{"compound": "orthorhombic ScZr5Rh6", "space_group": "Cmmm", "system": "(010) surface plane, t_film = 20.7 Å", "method": "HSEsol", "calculated band gap [eV]": 0.0}
{"compound": "monoclinic Pd8Cu2In", "space_group": "C2/m", "system": "(100) surface plane, t_film = 13.2 Å", "method": "HSE06", "calculated band gap [eV]": 0.0}
{"compound": "CsCl-type OsAl", "system": "(110) surface plane, t_film = 8.5 Å", "method": "LDA", "calculated band gap [eV]": 0.0, "measured": "bulk OsAl (Pm-3m): band gap = 0 eV (a metal, no gap)"}
{"compound": "tetragonal BaCaPt", "space_group": "P4/nmm", "system": "(100) surface plane, t_film = 9.4 Å", "method": "HSE03", "calculated band gap [eV]": 0.0}
{"compound": "tetragonal Sc4TiIr5", "space_group": "P4/mmm", "method": "HSEsol", "calculated band gap [eV]": 0.0}
{"compound": "cubic Rb2ZrBr6", "space_group": "Fm-3m", "system": "(111) surface plane, t_film = 6.1 Å", "method": "evGW0@r2SCAN", "calculated band gap [eV]": 6.8}
{"compound": "tetragonal Fe4IrAl5", "space_group": "P4/mmm", "system": "(110) surface plane, t_film = 6.1 Å", "method": "HSE06", "calculated band gap [eV]": 0.0}
{"compound": "orthorhombic palladium disulfide", "system": "free-standing 2D crystal, 2-layer slab", "method": "rev-vdW-DF2", "calculated band gap [eV]": 0.7, "measured": "bulk PdS2 (Pbca): band gap = 0.8 eV (powder, upper end of quoted experimental range 0.7-0.8 eV)"}
{"compound": "YMnC2", "space_group": "P63/mmc", "system": "(11-20) surface, 5.0 Å film", "method": "HISS", "calculated band gap [eV]": 0.0}
{"compound": "Sc3CoCu2", "space_group": "Cmmm", "method": "PBEsol+DMFT", "calculated band gap [eV]": 0.0}
{"compound": "monoclinic VTeSe4", "space_group": "C2/m", "system": "free-standing 2D crystal, 1L", "method": "HSE06+D3(BJ)", "remark": "doubtful", "calculated band gap [eV]": 0.3}
{"compound": "orthorhombic Cr2NiB2", "space_group": "Immm", "system": "(010) surface plane, t_film = 10.8 Å", "method": "HISS", "calculated band gap [eV]": 0.0}
{"compound": "orthorhombic CaPb2Te3", "space_group": "Immm", "system": "(010) surface plane, t_film = 16.0 Å", "method": "r2SCAN+rVV10", "calculated band gap [eV]": 1.3}
{"compound": "hexagonal ScPdSi", "space_group": "P-6m2", "system": "(11-20) surface plane, t_film = 10.6 Å", "method": "HSE06", "calculated band gap [eV]": 0.0, "measured": "bulk ScPdSi (Pnma): band gap = 0 eV (a metal, no gap)"}
{"compound": "triclinic Ir2IBr5", "space_group": "P1", "method": "r2SCAN+rVV10", "calculated band gap [eV]": 1.6}
{"compound": "Ba7Sr4Ca", "space_group": "P-3m1", "system": "(10-10) surface, 5.8 Å film", "method": "HSE03", "calculated band gap [eV]": 0.0}
{"compound": "monoclinic In5Cl3I2", "space_group": "C2/m", "system": "(100) surface plane, t_film = 6.3 Å", "method": "HSE06", "calculated band gap [eV]": 2.6}
{"compound": "tetragonal indium monoarsenide (InAs)", "space_group": "P42/mnm", "method": "r2SCAN", "calculated band gap [eV]": 0.2, "measured": "InAs (phase not stated): band gap = 0.36 eV (300 K, thermal band gap)"}
{"compound": "tetragonal Ag4Cu", "space_group": "P4/mmm", "method": "SOGGA", "calculated band gap [eV]": 0.0}
{"compound": "cubic LaScGa2", "space_group": "Fm-3m", "method": "WC", "calculated band gap [eV]": 0.0}
{"compound": "monoclinic W2SeTe3", "space_group": "P21/m", "system": "free-standing 2D crystal, 1L", "method": "GW (G0W0@PBEsol)", "calculated band gap [eV]": 1.8}
{"compound": "CaSn2", "system": "film with its surfaces parallel to the (10-10) planes, around 12 angstroms thick, outermost tin swapped out for gallium", "method": "r2SCAN", "calculated band gap [eV]": 0.0}
{"compound": "MoPt2", "space_group": "Immm", "system": "(100) surface, 9.6 Å film", "method": "HSE06", "calculated band gap [eV]": 0.0}
{"compound": "orthorhombic CaMnOS", "space_group": "Cmc21", "system": "(100) surface plane, t_film = 3.7 Å", "method": "HSE06", "remark": "not the ground state; doubtful: the cells may differ in a second way, such as a distortion that only some of them made, so their differences needn't come from the stated change", "calculated band gap [eV]": 2.6}
{"compound": "LaAs2", "space_group": "P21/c", "method": "HSE06", "calculated band gap [eV]": 0.4}
{"compound": "orthorhombic Ta4V2MnCo5", "space_group": "Amm2", "method": "PBEsol+DMFT", "calculated band gap [eV]": 0.0}
{"compound": "trigonal Ac2S2Te", "space_group": "P-3m1", "system": "(11-20) surface plane, t_film = 9.7 Å", "method": "HSE06", "calculated band gap [eV]": 2.7}
{"compound": "monoclinic Rh7In3", "space_group": "C2/m", "system": "(100) surface plane, t_film = 13.7 Å", "method": "HSE06", "calculated band gap [eV]": 0.0}
{"compound": "NaLiZnSe2", "space_group": "C2/m", "system": "(010) surface, 8.1 Å film", "method": "r2SCAN", "calculated band gap [eV]": 2.3}
{"compound": "InGa4As2Sb3", "space_group": "R3m", "method": "rMS-RPBEl", "calculated band gap [eV]": 0.0}
{"compound": "rhombohedral PdNiCu2", "space_group": "R-3m", "system": "(11-20) surface plane, t_film = 6.5 Å", "method": "r2SCAN", "calculated band gap [eV]": 0.0}
{"compound": "rhombohedral Zn2STe", "space_group": "R3m", "system": "(11-20) surface plane, t_film = 8.1 Å", "method": "PBEsol", "calculated band gap [eV]": 1.9, "measured": "bulk ZnS0.5Te0.5 (alloy): band gap = 2.36 eV"}